Computed values

NbCdCl4 (C2/m) was studied in r2SCAN+D3(BJ) (remark: without LO-TO splitting), where its highest phonon wavenumber at q = 0 (without LO–TO splitting) equals 340 1/cm. zinc blende boron nitride was studied in GLLB-SC, where its calculated band-gap energy equals 6.64 eV. Measurements on it find a band gap of 6.4 eV (cubic). ordered Ga0.2Al0.8N (#82) (at 10 GPa) was studied in rMS-RPBEl, where its V/N equals 10.3 Å^3/atom. MgHg2ZnTe3S (Cm) was studied in GGA-PBEsol, where its V/N equals 29.8 Å^3/atom. ordered Cd0.2Zn0.8Se (#160) (-2.25% biaxial strain in the (0001) plane) was studied in vdW-DF2, where its V/N equals 26.4 Å^3/atom. Within PBEsol+DMFT, Co3Pt (Pm-3m) is found to have a max. long-lived d moment (PM state) of 1.091 Bohr magnetons, an instantaneous d-shell moment (maximum over sites) of 1.732 Bohr magnetons and an effective mass enhancement of 2.788. antimony (#123) was studied in DFT-LDA, where its V/N equals 28.8 Å^3/atom. Experimentally, Sb (R-3m) has a volume of 29.99 Å³/atom (78 K, diffraction). scandium(III) sulfide (#167) was studied in DFT-LDA, where its V/N equals 20.0 Å^3/atom. Within DD-r2SCANH, ordered In0.25Al0.25Ga0.5As (#38) is found to have a calculated smallest direct gap of 1.286 eV. Within HSE06+D3(BJ), InGeS3 (#12) (-1% biaxial strain in the (001) plane) is found to have a calculated smallest direct gap of 1.931 eV. Within DFT-LDA, Cd3ZnS3Te (P3m1) is found to have a C44 of 13.46 GPa, a ν (Hill average) of 0.370, a longitudinal acoustic velocity (polycrystalline average) of 3.980 km/s, a S-wave velocity of the polycrystalline material of 1.808 km/s and a Debye temperature from elastic constants of 207.5 K. Within GGA-PBEsol, RuPdSi2 (#123) is found to have a formation energy per atom of -0.48 eV atom⁻¹.